DFT results

At the BSE on r2SCAN level, RbCuO (I4/mmm, No. 139) shows an O K-edge XLD of 1.75 Mb and a BSE core-exciton binding energy of the first O K-edge peak of 0.7 eV.
According to r2SCAN meta-GGA, Zn3Al2S6 (R3) has a LTC in the direction of easiest heat flow at 300 K from the phonon Boltzmann equation at the r2SCAN level of 11.49 W/mK.
According to r2SCAN+rVV10, MgGa2SnAs4 (I-42m) has a formation energy per atom of -0.40 eV per atom.
At the PBEsol, harmonic level, Ir3Ge7 (Im-3m) (element: Ge) shows a Ge RMS thermal displacement per Cartesian direction at 298 K from PBEsol of 0.071 Å.
According to r2SCAN meta-GGA, Th₅Ge₄S (I4/m, No. 87) has an atomic volume of 27.5 A^3/atom.
At the r2SCAN+rVV10 level, Ga₂C₄As₂N₂H₁₆S₇ (C2/c, No. 15) shows an atomic volume of 13.0 A^3/atom.
At the HSEsol, of the electrons alone, at long wavelengths level, CdCN2 (R-3m) shows a Δn of 0.635 and a refractive index (RI) of 2.014.
At the HSE06 hybrid DFT level, Mg₂Sn₃O₈ (P6₃mc, No. 186) shows an a-axis lattice thermal conductivity at 300 K (BTE, HSE06) of 13.66 W/mK, a lattice thermal conductivity along the b axis at 300 K from the Boltzmann transport equation with HSE06 of 13.66 W/mK, a HSE06 κ_ph(300 K) along the crystallographic c axis from the Peierls–Boltzmann equation of 6.61 W/mK, a MFP below which phonons contribute 50% of κ_lat at 300 K (HSE06, BTE) of 97.5 nm, a mean lattice contribution to the thermal conductivity at 300 K with all elements monoisotopic (Boltzmann equation, HSE06) of 11.69 W/mK and a τ_4ph⁻¹/τ_tot⁻¹ for heat-carrying phonons at T = 300 K (HSE06, Boltzmann equation) of 3.4 %.
At the HSE06 hybrid DFT level, ZnBeTe₂ (P4̄m2, No. 115) shows a theoretical smallest direct gap of 2.82 eV and a bandgap calculated with spin–orbit coupling (SOC) of 2.26 eV.
At the r2SCAN meta-GGA level, SrFeSbO6 (P312) shows a ρ of 4.95 g cm⁻³, a formation energy ΔE_cp relative to the most competing phases of 40 meV atom⁻¹ and an atomisation energy per atom of 4.79 eV per atom.
According to r2SCAN meta-GGA, AgReF6 (R-3) (remark: the magnetic order is undecided) has a largest site-resolved magnetic moment of 0.91 μ_B, a saturation magnetic polarisation J_s of 0.19 T and an energy advantage of parallel spin alignment over the best alternative arrangement of 1 meV per magnetic atom.
At the r2SCAN+U level, Mg6FeO8 (Fm-3m) shows a theoretical band-gap energy of 2.07 eV.
At the r2SCAN meta-GGA level, CeTiGe (I4/mmm, No. 139) shows a formation energy per atom of -0.72 eV per atom.
At the Boltzmann equation in r2SCAN level, Cd₅Te₄S (R3m, No. 160) shows a fractional contribution of intermode tunnelling to κ_ph at T = 300 K from the phonon Boltzmann equation in r2SCAN of 3.00 %, an anisotropy factor κ_lat(max)/κ_lat(min) at T = 300 K from the BTE with the r2SCAN meta-GGA of 1.04, a κ_lat along the lowest-conductivity axis (T = 300 K, BTE, r²SCAN) of 3.51 W/mK, a mean fractional phonon linewidth at T = 300 K from r²SCAN Boltzmann transport calculations of 3.10 % and a r2SCAN direction-averaged lattice thermal conductivity κ_L at 300 K of 3.6 W/mK.
According to r2SCAN+DMFT at 600 K with a fixed double counting, paramagnetic, with an assumed rate for phonons, FeZn₂ (I4/mmm, No. 139) (double counting: fixed, bands: r2scan, kelvin: 600) has a DMFT-calculated specific electrical resistance at 600 K of 121 μΩ cm.
At the Boltzmann equation in the hybrid HSE06, with Ga's mass set to 27 level, Ca₃Ga₂P₄ (C2/c, No. 15) (temperature: 300, mass of: Ga, mass: 27.0) shows an average lattice thermal conductivity at 300 K from the Boltzmann transport equation (HSE06, mass of one element changed) of 2.01 W/mK, a lattice thermal conductivity along the most conductive direction at 300 K from the Boltzmann transport equation (HSE06, atomic mass of one element changed) of 2.17 W/mK, a lowest directional κ_L at 300 K from the HSE06 phonon Boltzmann transport equation with one element's mass modified of 1.71 W/mK, a lattice thermal conductivity anisotropy ratio κ_max/κ_min at 300 K (BTE, HSE06, one element's mass changed) of 1.27, an average isotopically pure lattice thermal conductivity at 300 K (BTE, HSE06, atomic mass of one element changed) of 2.02 W/mK and a mean relative phonon linewidth at 300 K (BTE, HSE06, one element's mass changed) of 2.66 %.
At the r2SCAN+rVV10 level, Sc₂BiO(0 0 1) (P4/nmm, No. 129) shows a surface energy σ of 0.72 J/m2.
At the PBE0 level, corundum-type lutetium(III) sulfide shows a theoretical band-gap energy of 4.22 eV. Experiment gives Lu2S3 (R-3c) a band gap of 3.18 eV (corundum).
According to r2SCAN+rVV10, LuTa₇O₁₉ (P6̄c2, No. 188) has a ρ of 8.82 g cm⁻³, a formation energy ΔE_cp relative to the most competing phases of 9 meV atom⁻¹ and an atomisation energy per atom of 7.56 eV per atom.
According to G0W0@r2SCAN (with r2SCAN's spin-orbit coupling added), InAsSe (Pnma, No. 62) has a theoretical direct QP gap (G₀W₀+SOC) of 1.45 eV and a theoretical energy of the minimum direct gap above E_g in G₀W₀ with SO coupling of 0.02 eV.
According to r2SCAN meta-GGA, Ca₂Ga₃Ge (Pmm2, No. 25) has a G of 43 GPa and a Young's modulus of 103 GPa.
According to r2SCAN+rVV10, rock-salt titanium monocarbide has an atomic volume of 10.1 A^3/atom. In experiments on it, the volume is 10.13 Å³/atom (diffraction).
According to r2SCAN meta-GGA, Chevrel phase LiMo₆Se₈(213̄1) (R3̄, No. 148) (remark: perhaps lowered by a distortion) has a surface energy σ of 0.38 J/m2.
At the r2SCAN, with HSE06's ε∞ level, K₃MnO₃ (P2₁/c, No. 14) shows a frequency of the highest optical mode at the Γ point (LO–TO splitting included) of 665 cm^-1 and a negative-permittivity bandwidth in the 770–1250 cm⁻¹ range of 0 cm^-1.